Calculations on Mg3La3Pt2Pd (P-62m) (-0.5% biaxial strain in the (0001) plane) with MS1 yield a V/N of 23.2 Å³/atom.
With MACE-MPA-0 (machine-learned potential), we obtain for hexagonal plutonium disilicide (P6/mmm, No. 191) (remark: not the ground state) a V/N of 18.5 Å³/atom. Experimentally, PuSi2 (I41/amd) has a volume of 17.99 Å³/atom (diffraction).
With DFT-PBEsol, we obtain for hexagonal LiICl₂ (P6₃/mmc, No. 194) a V/N of 26.4 Å³/atom.
Calculations on GdMgAsO (P4/nmm) with LC-ωPBE yield a magnetization M of 1.75 Bohr magnetons per atom.
With rVV10, we obtain for monoclinic C₃₄H₁₆ (P2₁/c, No. 14) a conduction-band effective mass of 1.29 mₑ.
Calculations on Nb2GaC MAX phase (P63/mmc) (+2.4% uniaxial strain along [11-20]) with PET-OMat-S (machine-learned potential) yield a strain energy E_s of 5.494 meV atom⁻¹ and a longitudinal stress in uniaxial tension (+) or compression (−) of 4.971 GPa.
Calculations on rhombohedral RbBrCl₂ (R-3m, No. 166) (-2% isotropic strain within the (0001) plane) with DFT (r2SCAN) yield a direction-averaged hole mass m_h (harmonic mean) of 1.862 mₑ, a strain energy E_s of 3.305 meV atom⁻¹ and a mean in-plane stress (negative in compression) of -0.770 GPa.
Calculations on rhombohedral AgCu₈In₃ (R3m, No. 160) with BLYP yield a near-Fermi-level density of states (DOS, window half-width ≈ 0.4 eV) of 0.360 states/eV per atom.